DFT results

| compound | symmetry | system | method | remark | result | lab value |
|---|---|---|---|---|---|---|
| NaHg2O2Cl | Cccm | - | r2SCAN+rVV10 | - | volume 19.4 Å^3/atom | - |
| tetragonal AcBiPo | I4/mmm | - | r²SCAN | - | volume 37.1 Å^3/atom | - |
| CsNbCl6 | P63mc | - | HSE06 | - | calculated band gap 3.37 eV | - |
| tetragonal Mn2Pt2SbTe | P-4m2 | - | r²SCAN | - | maximum local magnetic moment 4.25 μB; magnetization 0.86 T; abs(P(E_F)) 63 %; ferromagnetic stabilization energy relative to the lowest competing magnetic order 77 meV per magnetic atom | - |
| trigonal TlYTe2 | P-3m1 | - | r2SCAN+rVV10 | - | D_calc 6.56 g/cm³; E_coh 4.14 eV/atom | TlYTe2 (monoclinic): density = 6.7 g/cm³ (X-ray density) |
| monoclinic potassium hexabromotellurate | P21/c | - | HSEsol | - | calculated direct gap E_g^dir 3.10 eV; calculated electronic band gap E_g with SOC included 2.69 eV; D_calc 3.72 g/cm³; energy relative to competing phases -43 meV/atom | optical gap = 2.17 eV (optical) |
| Ba2SrUO6 | P21/c | - | HSE06 | - | calculated direct gap E_g^dir 4.20 eV | - |
| tetragonal Na2Eu2Ti3O10 | I4/mmm | - | r²SCAN | - | maximum local magnetic moment 6.16 μB; magnetization 0.68 T; abs(P(E_F)) 100 %; ferromagnetic stabilization energy relative to the lowest competing magnetic order 19 meV per magnetic atom | - |
| orthorhombic KNaPd | Pnma | - | r²SCAN | - | net magnetization 0.00 μB per atom | - |
| orthorhombic CaNi5Si3 | Cmcm | compare: mixture | PBE | - | equilibrium volume V_0 (GGA-PBE) 13.97 Å^3/atom; PBE formation energy -0.597 eV/atom | - |
| cubic perovskite cesium calcium fluoride | Pm-3m | - | QSGW with the vertex | - | QP energy gap at the vertex-corrected QSGW level 12.57 eV; minimum direct band gap from QSGW with vertex corrections 12.57 eV | - |
| Rb2CuFeCl6 | I4/mmm | - | r2SCANh | - | net magnetization 0.00 μB per atom | - |
| NaCeMo2O8 | I-4 | - | r²SCAN | - | incompressibility 72 GPa | - |
| orthorhombic Rb5TlO4 | P21212 | - | r²SCAN | - | volume 23.9 Å^3/atom | - |
| AcPt | Pnma | - | PBE | - | calculated band gap 0.00 eV | - |
| monoclinic TlBiSBr2 | P21/m | - | rev-vdW-DF2 | - | formation enthalpy -0.65 eV/atom | - |
| orthorhombic Rb2TlPdCl5 | Cmmm | - | r²SCAN | - | formation enthalpy -1.50 eV/atom | - |
| cubic Ir2BeSi | Fm-3m | - | r²SCAN | - | volume 11.8 Å^3/atom | - |
| Ru4Os2Cu3 | P-3m1 | - | PBE | - | shear modulus μ 128 GPa; Young's modulus E 327 GPa | - |
| Th3Os3Ir4B2 | R3m | - | r²SCAN | - | D_calc 17.29 g/cm³; energy relative to competing phases 115 meV/atom; E_coh 7.52 eV/atom; N(E_F) 0.81 per eV per atom | - |
| rhombohedral NaTaN2 | R-3m | - | r²SCAN | - | D_calc 8.10 g/cm³; E_coh 5.77 eV/atom | - |
| orthorhombic MgCoAl2 | Cmcm | - | PBE | - | volume 15.8 Å^3/atom | - |
| triclinic Ni5V2O12 | P-1 | - | r2SCAN+rVV10 | - | D_calc 4.96 g/cm³; E_coh 5.19 eV/atom | - |
| tetragonal CdInGaTe4 | I-4 | - | HSE06 | - | volume 35.1 Å^3/atom | - |
| monoclinic CoAsO4 | P21/c | non-spin-polarized | r2SCAN+U | - | volume 8.9 Å^3/atom | - |
| MoSCl | F-43m | - | HSE06 | - | calculated direct gap E_g^dir 1.87 eV | - |
| monoclinic Cs2HgSnPo4 | C2 | - | r2SCAN+rVV10 | - | incompressibility 14 GPa | - |
| tetragonal PrRh6B2C | I4/mmm | - | r2SCAN+rVV10 | 4f moments left out | net magnetization 0.00 μB per atom | - |
| triclinic Ba5H2Se3F10 | P1 | - | G0W0 from HSE06 | - | min. E_g^dir (G0W0, HSE06 start) 3.57 eV; excess of the smallest direct quasiparticle bandgap over the fundamental one in one-shot GW from HSE06 0.11 eV | - |
| tetragonal Pb2WO5 | I4mm | - | PBE | - | net magnetization 0.00 μB per atom | - |
| La2MnPtO6 | P21/c | - | r2SCAN+U | - | maximum local magnetic moment 4.06 μB; magnetization 0.00 T; ferromagnetic stabilization energy relative to the lowest competing magnetic order -27 meV per magnetic atom | - |
| tetragonal MnRhH2 | P4/mmm | - | r²SCAN | - | D_calc 7.52 g/cm³; energy relative to competing phases -11 meV/atom; E_coh 3.56 eV/atom; N(E_F) 0.19 per eV per atom | - |